Simulation summary

DFT-HSE06 gives a neutral O vacancy (3-fold site) in BaMnS2O8 (R-3) (36-atom cell) a computed largest eigenvalue gap in the neighborhood of the Fermi level of 5.852 eV, a computed electronic gap between occupied and empty levels of 5.852 eV, a net spin magnetic moment per cell of 15 μ_B and a largest on-site spin moment of 4.453 μ_B.
HSE03 gives the (10-10) surface of RhZn2Al6 (P-62m) (12.3 Å film) a computed energy gap of 0.00 eV.
DFT-HSE06 predicts that neutral Al_Zr (next to 8 In and 4 Zr) in tetragonal Zr3In2Al (P4/mmm) (calculated in a cell of 24 atoms) has a DOS near E_F (about ±0.4 eV) of 0.446 states/eV per atom.
HSE06+D3(BJ) predicts that a freestanding sheet of orthorhombic silicon diphosphide (Pnma) (layer count 1) has a computed energy gap of 2.22 eV. As measured, bulk SiP2 (Pnma) has an optical gap of 2.06 eV (5.5 K, A-exciton photoluminescence).
MS-PBEl predicts that the (100) surface of Ba2CuO3 (Immm) (3.8 Å film) (remark: doubtful) has a WF of 1.48 eV.
evGW0@r2SCAN gives Mn_Mg (5-fold site) in tetragonal magnesium boron nitride (P4/mmm) (1 out of 24) a computed largest eigenvalue gap in the neighborhood of the Fermi level of 1.062 eV and a computed electronic gap between occupied and empty levels of 1.062 eV.
DFT-HSE06 predicts that tetragonal W2MoAl (P4_2/mmc) has a DOS near E_F (about ±0.4 eV) of 0.334 states/eV per atom.
SG4 gives the (110) facet of monoclinic Ba4PtAg2 (C2/m) (9.0 Å slab) a computed energy gap of 0.00 eV.
HISS gives the (100) surface of Hf8Sn (I4/mmm) (9.5 Å film) a computed energy gap of 0.00 eV.
r2SCAN+D3(BJ)-ATM+SOC gives a sheet of Hf2ZrSnS8 (C2/m) (2 layers) an E_vac − E_VBM of 6.80 eV.
WC gives the (101) facet of paratellurite (tellurium dioxide) (12.2 Å slab) an E_vac − E_VBM of 5.73 eV.
optPBE-vdW gives rhombohedral ZnSi34C35 (R3) (remark: doubtful: the moment doesn't fit the electron count, so bands are partly filled on this k-mesh) a largest on-site spin moment of 0.143 μ_B.
DFT-r2SCAN gives the (101) facet of tetragonal BaAl2Te4 (P4/nbm) (7.8 Å slab) an E_vac − E_VBM of 5.50 eV.
PET-OMat-S (machine-learned potential) predicts that monoclinic BeHg3S2Te2 (Cm) has an atomic volume of 28.1 Å^3/atom.
DFT (LDA) predicts that Cl_Se in monoclinic Cu2HgSiSe2Te2 (C2) (1 out of 8) has a computed electronic gap between occupied and empty levels of 0.000 eV.
DFT (LDA) predicts that neutral H_i in orthorhombic Hg3Zn3S4Se2 (Pmm2) (24 atoms per supercell, pure elements as reference) (remark: doubtful: it includes the strain energy of another functional's geometry) has a defect formation enthalpy ΔH_f of 0.99 eV.
DFT-PBEsol predicts that the (100) surface of WRhPt (Imm2) (4.1 Å film) has a computed energy gap of 0.00 eV.
r2SCAN+D3(BJ) gives trigonal HfTaSe4 (P-3m1) a DOS near E_F (about ±0.4 eV) of 0.333 states/eV per atom.
rev-vdW-DF2 gives a neutral Al vacancy (next to 6 Al and 6 Cu) in η2-AlCu (C2/m) (30-atom cell, Al-rich) (remark: doubtful: it includes the strain energy of another functional's geometry) a defect formation enthalpy ΔH_f of 0.81 eV.
DFT-PBEsol gives Au_Ru (site 2 of 3) in trigonal Ru3Co6Cu5 (P3m1) (11.1% Au doping) a length of lattice vector a of 2.562 Å, a unit-cell parameter c of 28.59 Å, a ⟨d⟩ from the doped site to its 12 NNs of 2.614 Å and an atomic volume change ΔΩ/Ω_0 of 0.780 %.
HISS gives the (001) facet of orthorhombic LaIrGe2 (Cmcm) (8.7 Å slab) a DOS near E_F (about ±0.2 eV) of 0.448 states/eV per atom.
optB88-vdW predicts that monoclinic W3Si5Ge (C2) has an atomic volume of 14.1 Å^3/atom.
DFT-PBEsol gives the (11-20) facet of hexagonal ordered ScTe0.5S0.5 (P6_3/mmc) (9.5 Å slab) a DOS near E_F (about ±0.4 eV) of 0.609 states/eV per atom.
vdW-DF2 gives a neutral Hf vacancy in HfZrAu2Ge4 (P4mm) (32-atom cell, from the pure elements) (remark: doubtful: it includes the strain energy of another functional's geometry) a defect formation enthalpy ΔH_f of 1.27 eV.
optB86b-vdW gives the (100) facet of orthorhombic InAl2N3 (Imm2) (9.6 Å slab) a conduction band minimum below the vacuum level of 4.13 eV.
LAK predicts that tetragonal Mg2AgGaS4 (I-42m) has a directionally averaged hole effective mass (harmonic mean) of 2.142 mₑ.
mBEEF gives Ti_Sc in tetragonal ScSnTe (P4/nmm) (1 out of 8) a DOS near E_F (about ±0.4 eV) of 0.433 states/eV per atom.
DFT-r2SCAN gives a neutral Ba vacancy in double perovskite Ba2CdWO6 (Fm-3m) (30-atom cell, from the pure elements) a defect formation enthalpy ΔH_f of 9.72 eV.
r2SCAN+SOC gives cubic RbK2P (Fm-3m) a formation energy of -0.31 eV/atom.
DFT (LDA) gives the (10-10) facet of rhombohedral ZnPbF6 (R-3) (4.6 Å slab) an E_vac − E_VBM of 8.70 eV.
DFT-r2SCAN predicts that orthorhombic Ta8Cd2C4AsP (Imm2) has a ρ of 12.82 g/cm³, a mean NN distance of 2.342 Å, a length of lattice vector a of 3.242 Å, a b-axis lattice constant of 25.99 Å, a unit-cell parameter c of 5.615 Å and a mean nearest-neighbour (NN) distance of arsenic for a coordination number of 6 of 2.597 Å.
DFT-HSE06 predicts that monoclinic SrPbZr3O8 (Cm) has a formation energy of -3.08 eV/atom.